Calculated properties

| Crystal | Space group | System | Functional | Remark | Result | measured |
|---|---|---|---|---|---|---|
| monoclinic ordered Ta0.25Nb0.75Se2 | C2/m, No. 12 | at a pressure of 5 GPa | DFT (PBEsol) | - | lattice constant a 12.91 Å; lattice constant b 6.662 Å; lattice constant c 5.599 Å; density 7.525 g/cm³; mean distance to the nearest neighbour 2.529 Å; mean distance from the Se site to its 3 nearest neighbours 2.534 Å | - |
| hexagonal molybdenum phosphide | - | -0.5% (0001) biaxial strain | DFT (PBEsol) | - | calculated band gap 0.0 eV | unstrained MoP (P-6m2): band gap = 0 eV (a metal, no gap) |
| cubic yttrium antimonide | F-43m, No. 216 | - | DFT-LDA | doubtful: it includes the strain energy of another functional's geometry | energy relative to the rocksalt structure 662.1 meV/atom | - |
| HfW2TiO8 | Cmmm | +0.5% uniaxial strain along [001] | DFT (PBE) | - | calculated band gap 0.0 eV | - |
| cubic ordered Zr0.25Ti0.75N | Pm-3m, No. 221 | - | MACE-MPA-0 (machine-learned potential) | - | longitudinal speed of sound in a polycrystal 8.563 km/s; transverse speed of sound in a polycrystal 4.796 km/s; elastic Debye temperature 728.1 K | - |
| Ag5CuSn2 | Pm | +1.6% biaxial strain in the (001) plane | r2SCAN meta-GGA | - | density of states within about 0.2 eV of the Fermi level 0.271 states/eV per atom; energy relative to the unstrained cell 2.701 meV/atom; mean in-plane stress, positive in tension 1.468 GPa | - |
| Cu2InGaO4 | P-3m1 | +2.4% uniaxial strain along [1-100], other dimensions held | HSE06 hybrid DFT | - | calculated smallest direct gap 2.897 eV | - |
| orthorhombic MnFe2Ni9 | Cmmm, No. 65 | - | MACE-MPA-0 (machine-learned potential) | - | shear modulus (Hill average) 101.0 GPa; Young's modulus (Hill average) 259.9 GPa; Poisson's ratio (Hill average) 0.287; longitudinal speed of sound in a polycrystal 6.290 km/s; transverse speed of sound in a polycrystal 3.437 km/s; elastic Debye temperature 509.3 K | - |
| trigonal CdPbTe2 | P3m1, No. 156 | - | DFT-LDA | without LO-TO splitting | highest zone-center phonon frequency 156 cm⁻¹ | - |
| cubic perovskite SrNbO3 | - | - | DFT-LDA | - | density of states within about 0.2 eV of the Fermi level 0.225 states/eV per atom | - |
| trigonal InVC2 | P3m1, No. 156 | ε_[0001] = -2%, uniaxial | DFT (PBE) | - | lattice constant a 3.523 Å; lattice constant c 10.33 Å; density 5.675 g/cm³; mean distance to the nearest neighbour 1.993 Å; shortest distance from C to its first shell of neighbours 1.829 Å; longest distance from C to its first shell of neighbours 2.206 Å | - |
| tetragonal LiLaV2O7 | I-4m2, No. 119 | ε_[110] = +1%, uniaxial | PET-OMat-S (machine-learned potential) | - | volume 12 Å³ per atom | - |
| tetragonal NaBiZr2O6 | P4mm, No. 99 | - | HSE06@PBE | - | calculated smallest direct gap 4.336 eV | - |
| trigonal ordered ZnS0.25Se0.5Te0.25 | P3m1, No. 156 | - | DFT (PBE) | - | bulk modulus 54 GPa | - |
| orthorhombic B4P2AsSb | Pmm2, No. 25 | ε_[001] = +1%, uniaxial | r2SCAN meta-GGA | - | calculated band gap 0.8 eV | - |
| tetragonal LiMgH2 | P4/mmm, No. 123 | at a pressure of 10 GPa | PET-OMAD-S (machine-learned potential) | - | shear modulus (Hill average) 20.63 GPa; Young's modulus (Hill average) 56.26 GPa; elastic constant C11 135.9 GPa; elastic constant C12 58.17 GPa; elastic constant C13 30.83 GPa; elastic constant C33 114.9 GPa | - |
| tetragonal Nb2Se5 | I4/mmm, No. 139 | - | DFT (PBE) | - | density of states within about 0.2 eV of the Fermi level 0.545 states/eV per atom | - |
| rhombohedral BiScSeTe2 | R3m, No. 160 | - | DFT-LDA | - | volume 28 Å³ per atom | - |
| cubic Cu7Ni | Fm-3m, No. 225 | - | DFT (PBEsol) | - | density of states within about 0.2 eV of the Fermi level 0.321 states/eV per atom; shear modulus (Hill average) 64.23 GPa; Young's modulus (Hill average) 171.5 GPa; elastic constant C11 216.9 GPa; elastic constant C12 151.5 GPa; elastic constant C44 100.7 GPa | - |
| Ge2NBr | - | sheet, on the lattice of Ge2NI | DFT (PBE) | - | electron affinity 4.2 eV | - |
| rhombohedral GaInAsBi | R3m, No. 160 | - | PET-MAD-S 1.6 (machine-learned potential) | - | bulk modulus 47 GPa | - |
| Bi2RuAlO6 | C2/m | - | DFT (PBEsol) | - | density 9.148 g/cm³; mean distance to the nearest neighbour 1.981 Å; lattice constant a 5.660 Å; lattice constant b 5.378 Å; lattice constant c 7.666 Å; β of the conventional cell 92.97 ° | - |
| monoclinic ordered Sn0.5Si0.5O2 | P2, No. 3 | +0.8% (100) biaxial strain | DFT (PBEsol) | - | volume 14 Å³ per atom | - |
| CdPbSSe | R3m | +2% biaxial strain in the (10-10) plane, other dimensions held | HSE06@PBE | - | calculated smallest direct gap 1.425 eV | - |
| cubic potassium hexabromoselenate | Fm-3m, No. 225 | uniaxial strain ∥ [111]: +2%, transverse dimensions constant | HSE06@PBE | - | calculated smallest direct gap 2.762 eV | - |
| vacancy-ordered double perovskite potassium hexachlorotitanate | - | - | WC | doubtful | hole mass (harmonic mean over directions) 1.406 m_e | - |
| MgCd7S6Se2 | P3m1 | - | PET-MAD-S 1.6 (machine-learned potential) | - | shear modulus (Hill average) 15.49 GPa; Young's modulus (Hill average) 42.63 GPa; elastic constant C11 79.55 GPa; elastic constant C12 50.12 GPa; elastic constant C13 41.90 GPa; elastic constant C33 87.74 GPa | - |
| ScAlSiO | R-3m | - | DFT-LDA | - | formation energy -1.6 eV per atom | - |
| WCu5 | P6322 | at 3 GPa | WC | - | density of states within about 0.4 eV of the Fermi level 0.646 states/eV per atom | - |
| monoclinic lithium niobate | C2/m, No. 12 | - | SevenNet-l3i5 (machine-learned potential) | - | volume 13 Å³ per atom | LiNbO3 (R3c): volume = 10.55 Å³/atom (diffraction) |
| zinc-blende HgSe | F-43m | +1.2% biaxial strain in the (111) plane | MACE-MPA-0 (machine-learned potential) | without LO-TO splitting | highest zone-center phonon frequency 103 cm⁻¹ | unstrained HgSe (F-43m): highest zone-centre phonon = 133 cm⁻¹ (90 K, Raman scattering) |
| Cs2LiSbI6 | Fm-3m | +0.75% biaxial strain in the (001) plane | r2SCAN meta-GGA | - | mean electron effective mass 0.37 electron masses | - |